Ge
functional: PET-OMat-S (machine-learned potential)
remark: without LO-TO splitting
ω_max(Γ): 277 cm⁻¹
experimental value: highest zone-centre phonon 300 cm⁻¹ (at room temperature, by Raman spectroscopy, on intrinsic Ge)

4H-SiC, at 2 GPa
functional: GGA-PBEsol
volume: 10.2 Å^3/atom
experimental value: SiC (R3m) at ambient pressure: volume 10.33 Å³/atom (diffraction)

Chevrel-phase LiMo₆Se₈ (R-3), -1.5% biaxial strain in the (0001) plane
functional: GGA-PBEsol
D(E) averaged from about 0.4 eV below to about 0.4 eV above EF: 0.529 states/eV per atom
strain energy per atom: 2.654 meV/atom
mean biaxial stress (tension positive): -1.481 GPa

ordered ZnS₀.₅Se₀.₅ (Cm), -0.5% biaxial strain in the (100) plane
functional: GGA-PBEsol
hole effective mass mh* harmonically averaged over directions: 0.285 m0
strain energy per atom: 0.470 meV/atom
mean biaxial stress (tension positive): -0.733 GPa

NbWTe₄ (P-6m2)
functional: vdW-DF
elastic constant C33: 32.98 GPa
elastic constant C44: 10.42 GPa

B₃NPAs (P3m1)
functional: GGA-PBE
remark: without LO-TO splitting
ω_max(Γ): 968 cm⁻¹

Li2ZnOSe (P4/mmm)
functional: MACE-MPA-0 (machine-learned potential)
volume: 13.2 Å^3/atom

NbZr2O6 (Immm)
functional: SevenNet-0 (machine-learned potential)
compression modulus: 209 GPa